DFT results

We ran PBE+D3(BJ) on an atomically thin sheet of Mo₃Se₂S₄ (space group P1) (1 monolayer) and found that its computed smallest direct gap is 1.691 eV.
When the (11-20) surface of WMoN (space group R3m) (7.2 Å film) is calculated with r2SCAN, the near-Fermi-level density of states (DOS, window half-width ≈ 0.2 eV) is 0.737 states/eV per atom.
We ran PBEsol on a (110)-oriented half-Heusler SnNiTi surface (space group F4̄3m) (8.3 Å thick) and found that its mean nearest-neighbor separation is 2.444 Å, its height difference between the highest and lowest nuclei in the film is 6.599 Å and its minimum nearest-neighbour distance is 2.344 Å.
When TiO₂ (space group P3₁21) is calculated with PET-OMAD-S (machine-learned potential), the mean atomic volume is 20 Å^3/atom. Measurements on TiO2 (P42/mnm) find a volume of 10.40 Å³/atom (diffraction).
We ran LDA on VWNb₂O₈ (space group P2/m) and found that its formation enthalpy is -2.7 eV/atom.
When Mn substituting for Cu (site 1 of 2) in Cu3AsSe4 (space group I-42m) (1 in 12) is calculated with WC (remark: doubtful: it includes the strain energy of another functional's geometry), the ΔE_sub is -0.3 eV.
We ran LDA on aluminum replacing silicon in Cu₄Zr₃Si₂ (space group P31m) (site fraction 1/6) and found that its near-Fermi-level density of states (DOS, window half-width ≈ 0.4 eV) is 0.430 states/eV per atom.
We ran SevenNet-l3i5 (machine-learned potential) on MnP (space group Pnma) and found that its mean atomic volume is 12 Å^3/atom. In the lab, it shows a volume of 12.34 Å³/atom (diffraction).
When ZnRh2O4 (space group Fd-3m) is calculated with LDA, the mean atomic volume is 11 Å^3/atom. Measurements on it find a volume of 11.12 Å³/atom (diffraction).
We ran PBEsol on a neutral Si vacancy (site 5 of 9) in GeSi9 (space group Cm) (30-atom cell, Si-rich) (remark: doubtful) and found that its formation energy is 3.3 eV.
We ran LDA on a (112̄0)-oriented CrCuS₂ surface (space group R3m) (5.2 Å thick) and found that its largest local magnetic moment (spin contribution) is 3.439 μ_B.
When iodine replacing tellurium in 1T-PtTe₂ (site fraction 1/18) is calculated with optB88-vdW (remark: doubtful: it includes the strain energy of another functional's geometry), the ΔE_sub is 0.1 eV.